| Formula | Space group | System | Method | Remark | Average volume per atom [Å³/atom] | measured |
|---|---|---|---|---|---|---|
| ScAsS3 | R3c | - | BLYP | - | 25.6 | - |
| V2Ru2CoPt3 | Fmmm, orthorhombic | - | HSE06 | - | 13.3 | - |
| Si2TeS3 | Cm, monoclinic | - | HSE06+D3 | - | 29.7 | - |
| SnGe3Si6 | Imm2, orthorhombic | under biaxial strain of -3% in the (100) plane | GFN1-xTB (tight binding) | - | 22.7 | - |
| WCu3 | Pm-3m, cubic | - | HSE06 | doubtful | 13.2 | - |
| SnSi7 | P-4m2, tetragonal | under biaxial strain of -0.5% in the (001) plane | TPSS | - | 21.7 | - |
| Rb3NbSeTe3 | R3m, rhombohedral | under biaxial strain of +2.4% in the (0001) plane | PBEsol | - | 41.2 | - |
| Sc4C3 | I-43d, cubic | - | r2SCAN | - | 13.3 | - |
| A15 Ti3Ir | - | - | rMS-RPBEl | - | 15.7 | volume = 15.71 Å³/atom (diffraction) |
| SiGeO4 | P1 | +0.5% biaxial strain in the (100) plane | PBEsol | - | 13.3 | - |
| PbHg2S3 | Cc, monoclinic | - | PBE0 | doubtful: it relaxed to a cell whose proportions differ from the given one's by over 8% | 28.3 | - |
| zeta′-Au5Sn | - | at 10 GPa | HSE06 | - | 17.2 | Au5Sn (R32) at ambient pressure: volume = 17.88 Å³/atom (diffraction) |